Simulation summary

Q: What does r²SCAN + SOC give for B2 strontium monotelluride?
A: The r2SCAN gap with the coupling is 0.87 eV.
Experiment gives SrTe (Fm-3m) a smallest direct gap of 3.6 eV (optical spectroscopy).

Task: estimate the r2SCAN result for NaY3SiS7 (space group P63).
Answer: formation energy -1.85 eV per atom

Q: What does r²SCAN+rVV10 give for C10H7Br2NO2 (space group P-1)?
A: The elastic constant (C45) is 0.8 GPa, the elastic constant (C46) is -0.1 GPa and the elastic constant (C56) is 2.0 GPa.

Q: What does r2SCAN give for MgIn8Sn2 (space group P4/mmm)?
A: The absorption of a small sphere in water (400 to 700 nm) is 4.4 μm²/μm³ and the absorption of a small sphere in water (700 to 1350 nm) is 1.2 μm²/μm³.

Task: estimate the r2SCAN result for Zn2InSn2 (space group P4/mbm).
Answer: plasma frequency 7.46 eV, rms Fermi velocity 11.3 ×10⁵ m/s, resistivity times mean free path 10.5 ×10⁻¹⁶ Ω m², lowest plasma frequency 7.25 eV, highest plasma frequency 7.85 eV and resistivity times mean free path along best axis 9.71 ×10⁻¹⁶ Ω m²

Task: estimate the r2SCAN result for Ba3Sn2Ge4 (space group C2/m).
Answer: formation energy -0.62 eV per atom

Q: What does HSE06 give for C15H18N2O2S (space group P-1)?
A: The calculated least direct gap is 3.97 eV and the calculated band gap with spin-orbit coupling is 3.95 eV.

Q: What does r²SCAN+rVV10 give for CsZn2Br5 (space group P21/m)?
A: The electron mass (at 3° from a) is 0.34 m_e, the electron mass (at 3° from the normal to the ab plane) is 0.43 m_e and the electron mass (along b) is 0.44 m_e.